First-principles data

crystal, symmetry, measured, functional, remark, E_f [eV/atom]
Lu2SnN, R-3m, -, PBEsol, -, -1.28
monoclinic magnesium lead tin selenide Mg2PbSnSe4, P2/m, -, HSE06, -, -0.90
orthorhombic molybdenum tin phosphide Mo2SnP, Pmn21, -, PBEsol, -, -0.23
tetragonal AgGa3As2Se2, P-4m2, -, r²SCAN, -, -0.48
monoclinic tungsten hafnium oxide WHf2O6, C2, -, PBEsol, -, -2.53
trigonal Cd5SnS4Te2, P3m1, -, vdW-DF3-opt1, -, -0.47
Be3Mg2CdSe6, C2, -, r²SCAN, -, -1.01
orthorhombic Ta2IrCo5 intermetallic, Amm2, -, rMS-RPBEl, -, -0.29
cubic MnCoNiZn intermetallic, F-43m, -, HSE06, doubtful, -0.19
monoclinic rubidium lithium iodide Rb2Li3I5, C2/m, -, PET-MAD-S 1.6 (machine-learned potential), -, -1.65
Rb2PdH2, I4/mmm, -, TM, -, -0.18
orthorhombic SrCa3TeS3, Amm2, -, vdW-DF-cx, -, -2.12
rhombohedral Ta2NbV3 intermetallic, R-3m, -, PBEsol, -, -0.03
alpha-Rh2As, -, -, PBEsol, -, -0.46
tetragonal Ga4SnSb2Se, I-42m, -, PBEsol, -, -0.16
ScY2P, R-3m, -, optB88-vdW, -, -0.66
rhombohedral zinc mercury telluride ZnHg4Te5, R3m, -, HSE06, -, -0.34
Cd4SnTe5, I4/mmm, -, MACE-MPA-0 (machine-learned potential), -, -0.31
tetragonal SiNbC2, I41/amd, -, BEEF-vdW, -, 0.24
tetragonal silver thallium telluride AgTlTe, P4/nmm, "AgTlTe (Pnma): formation enthalpy -64 kJ/mol (at 298 K, by electromotive force measurements)", MACE-MPA-0 (machine-learned potential), -, -0.24
cubic ZrRuNiZn intermetallic, F-43m, -, r²SCAN, -, -0.39
orthorhombic zirconium tantalum tungsten silicide ZrTaW2Si2, Fmm2, -, PET-OMat-S (machine-learned potential), -, -0.36
orthorhombic Ti3Sn, -, -, PBEsol, -, -0.36
rhombohedral Hg2Cd3S3Te2, R3m, -, PET-OMat-S (machine-learned potential), -, -0.36
rhombohedral potassium iridium selenide KIrSe2, R3m, -, LAK, doubtful: it includes the strain energy of another functional's geometry, -0.76
trigonal SrPbCu2O2Te2, P3m1, -, optPBE-vdW, -, -1.02
LiCrSe2, R3m, -, PBEsol, -, -0.76
orthorhombic CoCuAl2 intermetallic, Cmme, -, LDA, -, -0.46
orthorhombic strontium cadmium oxide SrCd2O3, Immm, -, r2SCAN+D4, -, -1.79
monoclinic RuPt5 intermetallic, C2/m, -, RPA@r2SCAN, -, 0.00
trigonal Ca3S2Te, P-3m1, -, PBEsol, -, -2.00
cubic YPdAu4 intermetallic, F-43m, -, PET-MAD-S 1.6 (machine-learned potential), -, -0.47